* Al4Ru5Ti (P4/mmm): DFT (PBEsol) stiffness matrix element C33 360.3 GPa, stiffness matrix element C44 111.5 GPa, νH 0.286, speed of sound (longitudinal, polycrystalline) 6.715 km s⁻¹, polycrystalline transverse sound velocity 3.676 km s⁻¹, Debye temperature ΘD from the average sound velocity 514.0 K
* Ge9C (R3m), +0.8% uniaxial strain parallel to [0001]: GFN1-xTB (tight binding) calculated VBM–CBM gap 0.00 eV
* TiRhNiCu (Pmmm): HSEsol DOS within ~0.2 eV of EF 0.173 states/eV per atom, Fermi velocity averaged over the Fermi surface 4.255 10⁵ m/s, Voigt–Reuss–Hill shear modulus 102.5 GPa, E_Hill 266.3 GPa, νH 0.300, speed of sound (longitudinal, polycrystalline) 6.218 km s⁻¹
* SnSi2 (I4_1/amd), under biaxial strain of +1.6% in the (110) plane: PBEsol on HSE06 bands+SOC isotropic average of the electron mobility at room temperature 1620 cm2/V·s, mean μe in the strained plane at room temperature 1668 cm2/V·s, electron mobility μe normal to the strain plane at room temperature 1526 cm2/V·s, μh (300 K, directional average) 6314 cm2/V·s, average hole mobility in the strained plane at room temperature 5734 cm2/V·s, hole mobility μ⊥ at room temperature (perpendicular to the strain plane) 7474 cm2/V·s
* boron monoselenide (BSe) (R-3m), under biaxial strain of +0.8% in the (0001) plane: r2SCAN+D3(BJ) lattice parameter a 3.278 angstrom, c 21.14 angstrom, ρ 4.547 g/cm³, mean NN distance 1.890 angstrom, minimum first-shell coordination distance d_min of B 1.679 angstrom, maximum distance from B to its first-shell neighbors 1.679 angstrom
* Na3MnH6 (R-3), -1.2% biaxial strain in the (11-20) plane: r2SCAN+rVV10 highest spin moment of any atom 1.668 μ_B, E_strained − E_unstrained 0.331 meV/atom, direction-averaged in-plane stress σip (positive for tension) -0.855 GPa
* Al2PtCu (Cmmm): vdW-DF-cx DOS within ~0.2 eV of EF 0.251 states/eV per atom
* InGaPBi (P3m1): SevenNet-l3i5 (machine-learned potential) stiffness matrix element C44 16.38 GPa, νH 0.309, speed of sound (longitudinal, polycrystalline) 3.414 km s⁻¹, polycrystalline transverse sound velocity 1.794 km s⁻¹, Debye temperature ΘD from the average sound velocity 192.7 K
* WV2Ge2Si4 (C222): HSE06 hybrid DFT calculated VBM–CBM gap 0.00 eV
* chalcopyrite zinc tin arsenide, under biaxial strain of -1% in the (001) plane: DFT (PBEsol) calculated VBM–CBM gap 0.00 eV [experimental value: unstrained ZnSnAs2 (I-42d): band gap = 0.67 eV]
* CuAsS (P-3m1), under biaxial strain of -2.4% in the (10-10) plane: HISS (remark: without LO-TO splitting) highest phonon wavenumber at q = 0 (without LO–TO splitting) 509 cm⁻¹
* Ga3Pd2La (P6/mmm), lattice fixed to that of LaCu2Ga3: r2SCAN meta-GGA ρ × λ parallel to the c axis 13.39 10⁻¹⁶ Ω m²
* ZnNa2SiSe4 (I-4): r2SCAN meta-GGA conduction-band effective mass 0.25 mₑ
* Cs2GeCl5Br (I4mm): DFT (PBEsol) calculated minimum direct energy gap 1.732 eV
* Mn2Ge2STe3 (R3m): PBEsol+SOC (remark: not the ground state) total magnetic moment per atom 1.23 Bohr magnetons per atom
* Na2LaBiTe3S (Pm): r2SCAN meta-GGA E_f -1.24 eV per atom
* Ga2AlMo3Sb3 (Fmm2): MACE-MPA-0 (machine-learned potential) volume per atom 17.4 Å3/atom
* CaSrSF2 (P4/mmm), superlattice with 2/2 periodicity: r2SCAN meta-GGA E_f -3.43 eV per atom
* Sr4SeS3 (Cmmm): PET-OMat-S (machine-learned potential) Voigt–Reuss–Hill shear modulus 30.45 GPa, E_Hill 74.29 GPa, highest Γ-point phonon frequency of the simulation cell 224.7 cm⁻¹, νH 0.220, speed of sound (longitudinal, polycrystalline) 4.724 km s⁻¹, polycrystalline transverse sound velocity 2.831 km s⁻¹
* Hf2Y2GeSi (P4mm), lattice fixed to that of Y2Ti2GeSi: SOGGA11 calculated VBM–CBM gap 0.00 eV
* Zn3MgS4 (C2/m), lattice fixed to that of MgCd3S4: DFT (PBEsol) calculated VBM–CBM gap 1.11 eV [experimental value: Zn0.75Mg0.25S (alloy, P63mc): band gap = 3.95 eV (film, 300 K, optical transmission)]
* RhMnSrP2 (I-4m2): r2SCAN meta-GGA E_f -0.91 eV per atom
* SrYAl4 (F-43m), +1% biaxial strain in the (110) plane: DFT-LDA DOS within ~0.2 eV of EF 0.569 states/eV per atom, E_strained − E_unstrained 1.944 meV/atom, direction-averaged in-plane stress σip (positive for tension) 1.467 GPa
* Pt2Mo (I4/mmm): DFT (PBEsol) ρ × λ parallel to the c axis 33.84 10⁻¹⁶ Ω m²